Simulation summary

GaAs (P6_3/mmc); PBEsol; volume 19.0 Å³ per atom [measured: GaAs (F-43m): volume 22.59 Å³/atom (diffraction)]
In3GaP4 (Cm); PET-MAD-S 1.6 (machine-learned potential); volume 24.3 Å³ per atom
ScCo2Ge2 (Pbcm); PBE; volume 14.1 Å³ per atom
ordered Cd0.5Zn0.5Te (P-4m2); Stillinger-Weber (force field); volume 31.1 Å³ per atom
ordered Rb0.8Li0.2F (R-3m); PBEsol; volume 19.1 Å³ per atom
Na2CaSnO4 (C2/m), biaxial ε∥ = +1.6%, (010) plane; LDA; volume 12.6 Å³ per atom
LaPrCF (R3m); SevenNet-l3i5 (machine-learned potential); volume 19.9 Å³ per atom
ScInAlN3 (P3m1); LDA; volume 10.5 Å³ per atom
high quartz (SiO2); BKS (force field); volume 13.8 Å³ per atom [measured: volume 13.23 Å³/atom (diffraction)]
zinc-blende GaN (F-43m), +0.75% uniaxial strain along [111]; MACE-MPA-0+D3(BJ) (machine-learned potential); volume 11.5 Å³ per atom [measured: unstrained GaN (P63mc): volume 11.52 Å³/atom (diffraction)]
ordered W0.6Mo0.4N (Amm2); PET-OMat-S (machine-learned potential); volume 10.3 Å³ per atom
Cu2CdTiS4 (I-42m), biaxial ε∥ = -1.5%, (110) plane; PBEsol; volume 19.2 Å³ per atom
Cs2SiF6 (Fm-3m); r²SCAN; volume 19.5 Å³ per atom [measured: volume 19.52 Å³/atom (diffraction)]
HfZrSi2O8 (Pm); SevenNet-0 (machine-learned potential); volume 11.0 Å³ per atom
Bi2SbTe3 (P3m1), +2.4% strain applied along the [1-100] axis; PBE+D3(BJ); volume 33.1 Å³ per atom
SiC (P3m1), at 4.5 GPa; PBE; volume 10.3 Å³ per atom [measured: SiC (24-layer polytype, R3m) at ambient pressure: volume 10.37 Å³/atom (diffraction)]
AlNbO4 (P-421m); PBEsol; volume 10.5 Å³ per atom
Ga3AlN4 (P-43m); PET-OMat-S (machine-learned potential); volume 11.5 Å³ per atom
Ga3PAs2 (P3m1); AM05; volume 22.2 Å³ per atom
zinc-blende MnSe (F-43m); PBEsol (remark: not the ground state); volume 24.6 Å³ per atom [measured: volume 24.64 Å³/atom (diffraction)]
HfSiO4 (Cmmm); r²SCAN; volume 10.1 Å³ per atom [measured: HfSiO4 (I41/amd): volume 10.73 Å³/atom (diffraction)]
Mo4AlS8 (F-43m), biaxial ε∥ = -1.5%, (001) plane; MACE-MPA-0 (machine-learned potential); volume 17.8 Å³ per atom [measured: unstrained Mo4AlS8 (F-43m): volume 17.65 Å³/atom (diffraction)]
Nd2NiO4 (I4/mmm), +1% biaxial strain in the (110) plane; rigid-ion Morse (force field); volume 14.3 Å³ per atom [measured: unstrained Nd2NiO4 (I4/mmm): volume 12.96 Å³/atom (diffraction)]
MnCu3 (P4/mmm); PBE (remark: not the ground state); volume 12.5 Å³ per atom